ordered HfS$_{1.25}$Se$_{0.75}$ (P3m1); PBE+D3(BJ); V/N 22.6 A^3/atom
Ta2NbC3 (Immm), -2.4% uniaxial strain along [100]; MACE-MPA-0 (machine-learned potential); V/N 11.2 A^3/atom
MoTaW$_{2}$ (Cmm2); PBEsol; V/N 16.0 A^3/atom
ZnSnO2 (P4mm); PBE+D3(BJ); V/N 16.7 A^3/atom
In$_{2}$Ga$_{3}$Al$_{3}$N$_{8}$ (Pm); PBE; V/N 12.3 A^3/atom
Mn$_{5}$Pt$_{2}$Pd$_{3}$ (P2/m), +2.4% equibiaxial strain in (010); PBE; V/N 15.6 A^3/atom
MoP (P-6m2), -1.2% biaxial strain in the (0001) plane; rSCAN; V/N 14.2 A^3/atom [experimental value: unstrained MoP (P-6m2): volume 14.35 Å³/atom (diffraction)]
Al3PAs2 (Imm2); GFN1-xTB (tight binding); V/N 21.5 A^3/atom
CsSn$_{2}$PCl$_{6}$ (P4/mmm); PBE; V/N 33.7 A^3/atom
Pb$_{3}$SnRu$_{2}$O$_{9}$ (P4/mmm); MACE-MPA-0 (machine-learned potential); V/N 13.3 A^3/atom
Ga$_{2}$AlP$_{3}$ (P3m1); PBEsol; V/N 20.2 A^3/atom
PtGe$_{2}$ (Pnnm); PET-OMAD-S (machine-learned potential); V/N 17.4 A^3/atom [experimental value: volume 17.39 Å³/atom (diffraction)]
Pt$_{2}$ZnAg (P4/mmm), -2% equibiaxial strain in (001); PBE; V/N 15.5 A^3/atom
AlWMo2 (P2/m), -0.8% biaxial strain in the (100) plane; PBEsol; V/N 15.1 A^3/atom
TiNb$_{3}$O$_{8}$ (Immm); CHGNet 0.3.0 (machine-learned potential); V/N 11.9 A^3/atom
ZnSc$_{2}$SiO$_{6}$ (I4/m), at p = 4 GPa; PET-MAD-S 1.6 (machine-learned potential); V/N 9.5 A^3/atom
C54 TiSi$_{2}$, -1.6% equibiaxial strain in (010); PBE; V/N 13.8 A^3/atom [experimental value: unstrained TiSi2 (Fddd): volume 14.14 Å³/atom (diffraction)]
CdGe$_{2}$SiS$_{5}$ (Cm); PET-OMat-S (machine-learned potential); V/N 22.2 A^3/atom
B$_{2}$AsSb (P3m1); r2SCAN; V/N 15.9 A^3/atom
RuNi$_{3}$Ge$_{2}$Si$_{2}$ (Pm), -3% equibiaxial strain in (001); PBE; V/N 13.1 A^3/atom
Ga$_{3}$AlN$_{2}$P$_{2}$ (Cm); WC; V/N 15.8 A^3/atom
BaSrZr2O6 (P4/mmm), at 4.5 GPa; PET-OMat-S+D3(BJ) (machine-learned potential); V/N 14.2 A^3/atom
Na3Ag2 (P4/mmm), at 2 GPa; CHGNet 0.3.0 (machine-learned potential); V/N 23.3 A^3/atom
perovskite-type YRh3B (Pm-3m), +1.5% biaxial strain in the (110) plane; SevenNet-l3i5 (machine-learned potential); V/N 15.2 A^3/atom [experimental value: unstrained YRh3B (Pm-3m): volume 14.44 Å³/atom (diffraction)]